MnPS₃ (C2/m); revTPSS (remark: it relaxed far from the starting structure); Mn spin moment: 4.23 Bohr magnetons; vs measured: ordered moment = 4.43 μB (monoclinic layered, antiferromagnetic, for Mn, neutron powder diffraction)
NaAsSe₂ (Pbca); MS2; theoretical VBM–CBM gap: 1.36 eV; vs measured: NaAsSe2 (gamma, monoclinic Pc): band gap = 1.87 eV (powder, 300 K, diffuse reflectance)
LiYbW2O8 (P2/c); PBE+D3; Yb spin moment: 0.82 Bohr magnetons
BiVO2(SeO3)2 (P21/c); PBE0; enthalpy of formation: -1.32 eV per atom